DFT results

We ran PBE on Y2HfTiO7 in #8 (-0.5% biaxial strain parallel to (100)) (remark: doubtful: the k-points may have missed a band edge, or a crossing of bands) and found that its me* is 4.05 m0.
We ran LDA on Sr3ZrTi2O9 in #164 and found that its formation energy is -3.6 eV/atom.
We ran PBE on MnFeCo in #42 and found that its ρ_calc is 8.694 g/cm3, its average distance from each atom to its closest neighbor is 2.452 Å, its a-axis length is 3.516 Å, its lattice parameter b is 3.549 Å, its unit-cell edge length c is 10.39 Å and its average distance from the Co site to its 12 nearest neighbors is 2.476 Å.
We ran PET-MAD-S 1.6 (machine-learned potential) on bcc rubidium and found that its cell volume per atom is 94 Å³/atom. In the lab, it shows a volume of 88.56 Å³/atom (90 K, diffraction).
We ran r2SCAN on Ga2PSb in R3m (at 8 GPa) and found that its a-axis length is 3.959 Å, its unit-cell edge length c is 19.56 Å, its ρ_calc is 5.481 g/cm3 and its average distance from each atom to its closest neighbor is 2.364 Å.
When RbAuSe in #63 is calculated with r2SCAN, the theoretical lowest direct band-gap energy E_dir is 2.384 eV.
When Nb3CB2 in #38 is calculated with r2SCAN, the formation energy is -0.4 eV/atom.
When Bi2Sr2MgCu2O8 in I4/mmm is calculated with PBE+D3(BJ), the a-axis length is 3.695 Å, the unit-cell edge length c is 30.42 Å, the ρ_calc is 6.979 g/cm3, the average distance from each atom to its closest neighbor is 2.143 Å, the smallest first-neighbour distance of copper is 1.848 Å and the longest Cu–X distance (X = first-shell neighbor) is 1.848 Å.
We ran PBE on Zr6Co6CuZn16 in #225 and found that its maximum local spin moment is 0.370 μB.
When CsPbBr2Cl in #123 (+2% (110) biaxial strain, out-of-plane dimension fixed) is calculated with GW (G0W0 from PBE), the theoretical lowest direct band-gap energy E_dir is 2.530 eV. In the lab, unstrained CsPbBr2Cl (alloy, Pnma) shows a band gap of 2.59 eV.
We ran PBEsol on Ge5SiN8 in #82 (-1% biaxial strain parallel to (001)) and found that its me* is 0.26 m0.
When RuNi3CuAl5 in #99 (sheared by +3.6% between the [100] and [001] axes) is calculated with rev-vdW-DF2, the density of states within about 0.2 eV of the Fermi energy is 0.327 states/eV per atom, the E_strained − E_unstrained is 5.030 meV atom⁻¹ and the shear stress component is 3.653 GPa.
When A15 Mo3Ir (+0.75% biaxial strain parallel to (110)) is calculated with r2SCAN, the density of states within about 0.2 eV of the Fermi energy is 1.150 states/eV per atom, the E_strained − E_unstrained is 2.294 meV atom⁻¹ and the average in-plane normal stress (+ tensile, − compressive) is 3.309 GPa.
We ran vdW-DF-C09 on In3AsSb2 in Imm2 and found that its cell volume per atom is 33 Å³/atom.
We ran vdW-DF2 on TiW4Ru5 in P4/mmm (on the lattice of TiNb4Ru5) (remark: doubtful) and found that its density of states within about 0.2 eV of the Fermi energy is 1.419 states/eV per atom.
We ran PBEsol on Li3SrGaTe4 in #215 and found that its softest optical mode frequency at q = 0 (negative if unstable) is 41.34 cm⁻¹.
We ran PET-OMAD-S (machine-learned potential) on AlB2-type yttrium diboride in #191 (-0.75% axial strain in the [1-100] direction) and found that its cell volume per atom is 12 Å³/atom. Experimentally, unstrained YB2 (P6/mmm) has a volume of 12.12 Å³/atom (diffraction).
When AuSn3 in #221 is calculated with rSCAN, the formation energy is 0.2 eV/atom.
We ran PBEsol on Nb3Rh in #223 (-0.8% biaxial strain parallel to (001)) and found that its density of states within about 0.2 eV of the Fermi energy is 0.779 states/eV per atom, its E_strained − E_unstrained is 3.912 meV atom⁻¹ and its average in-plane normal stress (+ tensile, − compressive) is -3.933 GPa.
When Zn4Te3S in #8 (+1% axial strain in the [010] direction) is calculated with Stillinger-Weber (force field), the cell volume per atom is 26 Å³/atom.
When Ag2Ni3Sn2 in #12 ([010] axis strained by +1.5%, remaining dimensions unchanged) is calculated with PET-OMat-S (machine-learned potential), the E_strained − E_unstrained is 1.415 meV atom⁻¹ and the σ (uniaxial, tension positive) is 1.736 GPa.
When Zr2Hf3 in #166 is calculated with PBEsol, the formation energy is 0.1 eV/atom.
When orthorhombic tin selenide in #62 is calculated with LDA, the formation energy is -0.4 eV/atom. In the lab, SnSe (Pnma) shows a formation enthalpy of -88.6 kJ/mol.
We ran PBEsol on K2Br3 in #167 and found that its density of states within about 0.2 eV of the Fermi energy is 1.014 states/eV per atom.
We ran WC on monoclinic sodium nickel oxide and found that its maximum local spin moment is 0.728 μB. As measured, it has an ordered moment of 1 μB (monoclinic Jahn-Teller distorted layered structure, powder, for Ni, neutron diffraction).
We ran PBE on Mn5Si3-type Zr5Si3 and found that its density of states within about 0.4 eV of the Fermi energy is 0.509 states/eV per atom.
We ran MACE-MPA-0 (machine-learned potential) on Al4PSb2As in Pm (remark: without LO-TO splitting) and found that its highest phonon wavenumber at q = 0 (without LO–TO splitting) is 383 cm⁻¹.
We ran GW (G0W0 from PBE) on calcium stannate in #99 and found that its theoretical lowest direct band-gap energy E_dir is 4.384 eV.
When TaTi4C5 in R-3m (+1.5% biaxial strain in the (0001) plane, other dimensions held) is calculated with PBE, the density of states within about 0.2 eV of the Fermi energy is 0.215 states/eV per atom.
When TaPbS2 in #194 is calculated with PBE, the softest optical mode frequency at q = 0 (negative if unstable) is 15.85 cm⁻¹.
When CuGaCr2Se6 in #146 is calculated with LDA, the net magnetic moment μ is 0.4 μB/atom.
We ran PBE on an isolated sheet of SnPt4Se10 and found that its electron affinity is 4.3 eV.